tetragonal Ag2 La2 O10 Zr3 in I4/mmm by r2SCAN+rVV10 (remark: doubtful: it includes the strain energy of another functional's geometry) -> enthalpy of formation -3.06 eV per atom
orthorhombic F2 O1 Pb2 in Cmmm by DFT-PBE (remark: doubtful: it includes the strain energy of another functional's geometry) -> enthalpy of formation -1.68 eV per atom
rhombohedral Ag1 Cr1 Se2 in R3m, (11$\bar{2}$0) in-plane biaxial strain of -3% by PET-OMat-S (machine-learned potential) -> volume per atom 20.9 Å^3/atom; vs lab value: unstrained Ag1 Cr1 Se2 (R3m): volume = 20.66 Å³/atom (4 K, diffraction)
LiW2O4 in Fd-3m, at 6 GPa by DFT-PBE -> density of states within about 0.4 eV of the Fermi energy 0.377 states/eV per atom
rhombohedral ordered NiGe$_{0.25}$Si$_{0.75}$ in R3 by PET-OMat-S (machine-learned potential) -> VRH shear modulus G 34.54 GPa, VRH-averaged elastic modulus E 96.78 GPa, single-crystal elastic constant C11 231.0 GPa, single-crystal elastic constant C12 130.7 GPa, single-crystal elastic constant C13 136.0 GPa, single-crystal elastic constant C33 201.9 GPa
trigonal Al3 As2 Sb1 in P3m1, strained +1.5% in shear between [11$\bar{2}$0] and [1$\bar{1}$00] by GW (G₀W₀@LDA) -> computed direct band gap 1.101 eV
Ag3VO4 in P-1, +2% biaxial strain in the (001) plane by DFT-r2SCAN -> m$_e$* 1.54 m_0
trigonal Pt1 Se2 Te2 Ti1 in P3m1, (0001) in-plane biaxial strain of +0.75% by PBE+D3(BJ) -> volume per atom 23.1 Å^3/atom
orthorhombic Ca1 Cu1 O1 S1 in Pmmm, under an applied pressure of 5 GPa by DFT-PBE -> longest Ca–X distance (X = first-shell neighbor) 2.804 Å, volumetric strain -6.441 %
trigonal Cr1 Li1 S2 in P$\bar{3}$m1 by HSEsol (remark: not the ground state) -> maximum atom-resolved spin moment 3.063 μB; vs lab value: ordered moment = 2.26 μB (for Cr, powder neutron diffraction)
orthorhombic Mo2 Si6 W1 in C222, -4.5% strain applied along the [010] axis by PET-OMAD-S (machine-learned potential) (remark: without LO-TO splitting) -> ω$_{max}$(Γ) 447 cm⁻¹
SnGe5Si2 in P3m1, -1% uniaxial strain along [0001] by GFN1-xTB (tight binding) -> density of states within about 0.2 eV of the Fermi energy 0.104 states/eV per atom, energy relative to the unstrained structure 0.869 meV atom⁻¹, uniaxial stress σ (positive in tension) -1.108 GPa
TaVCrC in P-3m1, at 6 GPa by DFT (LDA) -> density of states within about 0.2 eV of the Fermi energy 0.701 states/eV per atom
Fe2PtNi9 in P4/mmm, +1% biaxial strain in the (001) plane by DFT-PBEsol -> density of states within about 0.4 eV of the Fermi energy 1.037 states/eV per atom, DOS spin polarization near E$_F$ -53.62 %, maximum atom-resolved spin moment 2.839 μB, energy relative to the unstrained structure 1.670 meV atom⁻¹, average in-plane stress (σ$_{xx}$ + σ$_{yy}$)/2 (tensile > 0) 2.660 GPa
monoclinic ordered Al$_{0.5}$In$_{0.5}$N in Cm, biaxially strained by +1.5% in the (001) plane, cell otherwise fixed by DFT-PBEsol (remark: doubtful) -> orientationally averaged electronic relative permittivity ε$_r$,∞ 6.354, directionally averaged long-wavelength refractive index 2.521
hexagonal ordered CuIn$_{0.5}$Ga$_{0.5}$O$_2$ in P$\bar{6}$m2 by DFT-PBE -> single-crystal elastic constant C33 368.9 GPa, single-crystal elastic constant C44 23.63 GPa
monoclinic Nb$_6$C$_5$ by DFT-PBE -> min. C–1NN distance 2.115 Å, longest C–X distance (X = first-shell neighbor) 2.275 Å
Se1 Te1 W1, sheet by DFT (LDA) (remark: doubtful) -> E$_{vac}$ − E$_{VBM}$ 4.88 eV
hexagonal Nb1 Se1 Te1 in P6$_3$mc by rVV10 -> computed band gap E$_g$ 0.00 eV
trigonal Ir1 Se2 in P$\bar{3}$m1, (0001) in-plane biaxial strain of +2.4% by rev-vdW-DF2 -> Fermi-level density of states 0.673 states/eV per atom, mean Fermi velocity ⟨v$_F$⟩ 3.811 10⁵ m/s, energy relative to the unstrained structure 13.88 meV atom⁻¹, average in-plane stress (σ$_{xx}$ + σ$_{yy}$)/2 (tensile > 0) 4.393 GPa
Cr3MnSe4 in P2/m by WC (remark: not the ground state) -> magnetization M 1.77 μB/atom
tetragonal ordered Ge$_{0.5}$Si$_{0.5}$O$_2$ in P$\bar{4}$2$_1$m by rigid-ion Morse (force field) -> volume per atom 8.9 Å^3/atom
tetragonal Mo6 Ta1 Ti1 in P4/mmm, uniaxial strain ∥ [100]: +3%, transverse dimensions constant by EAM (force field) -> energy relative to the unstrained structure 15.83 meV atom⁻¹, uniaxial stress σ (positive in tension) 10.33 GPa
Pb3HfZr2O9 in Cmmm by MACE-MPA-0 (machine-learned potential) (remark: without LO-TO splitting) -> ω$_{max}$(Γ) 777 cm⁻¹